Crystal, Symmetry, System, experiment, Method, Remark, Result
strontium gallium telluride (SrGa2Te4), Cccm, -, volume 32.54 Å³/atom (diffraction), r²SCAN+rVV10, -, cell volume per atom 32.8 Å^3/atom
CsRbHf4Zr4N10, Pm, -, -, r2SCAN, -, magnetic moment per atom 0.00 μB per atom
Ni-Cu-Be-In compound Ni3Cu2Be4In, P4/nmm, -, -, r2SCAN, -, cell volume per atom 11.1 Å^3/atom
OsIr2, Cmcm, -, -, r²SCAN+rVV10, -, bulk modulus B 408 GPa
cerium zinc zirconium nitride (Ce2ZnZr5N10), Cm, -, -, r2SCAN, -, theoretical energy gap 0.33 eV
LiNi8Ga3O16, Pm, -, -, r2SCAN, -, heat of formation -1.43 eV atom⁻¹
rubidium indium telluride (RbInTe2), I4/mcm, -, -, "the study of doping limits (r²SCAN+rVV10, against HSE06's band edges)", -, E_CBM − E_pin for n-type doping -0.37 eV
Y8AlSi2O16(AsO4), P1, -, -, r2SCAN, -, cell volume per atom 13.7 Å^3/atom
Mg4Ir7Ge6, Im-3m, (111) surface, -, r2SCAN, "on (111), with the saddle 0.22 eV below the gas", "Ea(H2O(g) dissociative adsorption, r2SCAN) 0.00 eV"
magnesium tantalum oxide (MgTa6O16), Pm, -, -, r2SCAN, -, bulk modulus B 239 GPa
Y-Rh-In compound YRhIn, P-62m, -, -, r2SCAN, -, magnetic moment per atom 0.00 μB per atom
nickel phosphide (NiP), Cmc21, -, NiP (Pbca): volume 12.72 Å³/atom (diffraction), r2SCAN, -, cell volume per atom 12.2 Å^3/atom
CuNiAsO4, Cmcm, "(010) surface, on: cation", -, r²SCAN+U, -, cation-site CO adsorption energy -1.00 eV; cation-site H2O adsorption energy -1.21 eV; ΔΔE_ads(CO − H2O) at a metal/metalloid ion site 0.21 eV
titanium aluminum silicide (TiAlSi), P4/nmm, -, -, r2SCAN, -, cell volume per atom 16.0 Å^3/atom
Tb-Tc-Ga compound Tb2Tc3Ga, P63/mmc, -, -, r2SCAN, -, ρ 10.28 g/cm3; energy relative to competing phases 11 meV/atom; DOS at the Fermi level 0.63 per eV per atom
InBO3, C2/c, -, -, r2SCAN, -, ρ 5.74 g/cm3; energy relative to competing phases 115 meV/atom; crystal binding energy relative to isolated atoms 5.57 eV atom⁻¹
gallium tantalum selenide (GaTa3Se6), P6322, -, -, r2SCAN, -, heat of formation -0.84 eV atom⁻¹
La-Rh-Al compound LaRh2Al3, P6/mmm, -, -, r2SCAN, -, heat of formation -0.86 eV atom⁻¹
RbLa3Hf4Sb2Te2O24, P1, -, -, r2SCAN, -, cell volume per atom 13.6 Å^3/atom
Na2Sr3YCuZn4Si5, R3m, -, -, r²SCAN+rVV10, -, heat of formation -0.43 eV atom⁻¹
Cu3Ga7Al4(NH3)4Se18, C2, -, -, HSE06, -, theoretical energy gap 1.47 eV
potassium bismuth oxide (KBiO3), Pn-3, -, -, BEEF-vdW, -, ρ 5.48 g/cm3; energy relative to competing phases 26 meV/atom
tetragonal CsN3, -, (100)-oriented surface, -, r2SCAN, -, surface energy per unit area 0.17 J/m^2
sodium zinc zirconium selenide (Na2ZnZrSe4), Cm, -, -, r²SCAN+rVV10, -, magnetic moment per atom 0.00 μB per atom